DFT results

| crystal | space group | case | method | remark | result | expt. |
|---|---|---|---|---|---|---|
| HfLu | No. 187 | fixed HfZr cell | MS2 | - | density of states within about 0.2 eV of the Fermi level 1.181 states/eV per atom; mean Fermi velocity 2.958 10⁵ m/s | - |
| Ti4Ru2CN | P-3m1 | on the lattice of Ti4Mo2CN | r2SCAN | - | density of states within about 0.2 eV of the Fermi level 0.569 states/eV per atom | - |
| A15 trivanadium silicide | No. 223 | - | PBEsol | - | density of states within about 0.2 eV of the Fermi level 1.520 states/eV per atom | - |
| TaWRu3Co3 | P4mm | -0.75% biaxial strain in the (001) plane | PBEsol | - | density of states within about 0.2 eV of the Fermi level 0.861 states/eV per atom; energy relative to the unstrained cell 1.932 meV/atom; mean in-plane stress, positive in tension -3.238 GPa | - |
| YNiGe$_{3}$ | No. 65 | fixed YNiSi$_{3}$ cell | PBE | doubtful | density of states within about 0.2 eV of the Fermi level 0.253 states/eV per atom | - |
| Ru$_{2}$P (diruthenium phosphide) | No. 225 | - | PBEsol | - | density of states within about 0.2 eV of the Fermi level 1.235 states/eV per atom; mean Fermi velocity 5.087 10⁵ m/s; shear modulus (Hill average) 63.23 GPa; Young's modulus (Hill average) 176.0 GPa; elastic constant C11 460.0 GPa; elastic constant C12 176.6 GPa | - |
| MnFeGe$_{4}$ | No. 97 | (100) plane strained biaxially by -1% | PBEsol | - | density of states within about 0.2 eV of the Fermi level 0.521 states/eV per atom; spin polarisation near the Fermi level -19.33 %; largest spin moment on one atom 1.321 μB; energy relative to the unstrained cell 3.098 meV/atom; mean in-plane stress, positive in tension -3.599 GPa | - |
| NbPtSe$_{2}$Te$_{2}$ | No. 10 | under 0.5 GPa | LDA | - | density of states within about 0.2 eV of the Fermi level 0.737 states/eV per atom | - |
| GdIn$_{3}$ | No. 221 | - | PBEsol | - | density of states within about 0.2 eV of the Fermi level 0.551 states/eV per atom; largest spin moment on one atom 6.973 μB | - |
| SrAg$_{2}$Hg | No. 63 | +1.2% axial strain in the [001] direction | PBE | - | density of states within about 0.2 eV of the Fermi level 0.410 states/eV per atom; energy relative to the unstrained cell 0.357 meV/atom; uniaxial stress, positive in tension 0.330 GPa | - |
| cubic zirconium monocarbide | - | under 20 GPa | LDA | - | density of states within about 0.2 eV of the Fermi level 0.144 states/eV per atom | - |
| L12 FePt$_{3}$ | - | - | LDA | not the ground state | density of states within about 0.2 eV of the Fermi level 1.191 states/eV per atom; mean Fermi velocity 3.040 10⁵ m/s; spin polarisation near the Fermi level -38.47 %; largest spin moment on one atom 3.170 μB | ordered moment = 3.3 μB (for Fe, neutron diffraction) |
| L10 PtFe | No. 123 | - | PBEsol | - | density of states within about 0.2 eV of the Fermi level 0.678 states/eV per atom; mean Fermi velocity 4.981 10⁵ m/s; spin polarisation near the Fermi level -40.68 %; largest spin moment on one atom 2.964 μB | ordered moment = 2.8 μB (for Fe, by neutron diffraction, on a bulk sample) |
| VAlO3 | R-3 | - | PBE | doubtful: the average over energy may be far from the value at the Fermi level itself, and can even change the other way | density of states within about 0.2 eV of the Fermi level 0.515 states/eV per atom | - |
| AuBe | No. 166 | - | PBEsol+SOC | - | density of states within about 0.2 eV of the Fermi level 0.324 states/eV per atom; energy relative to the P213 structure 247.9 meV/atom | - |
| TaSnSe$_{4}$ | - | 2D form | PW91 | - | density of states within about 0.2 eV of the Fermi level 0.422 states/eV per atom | - |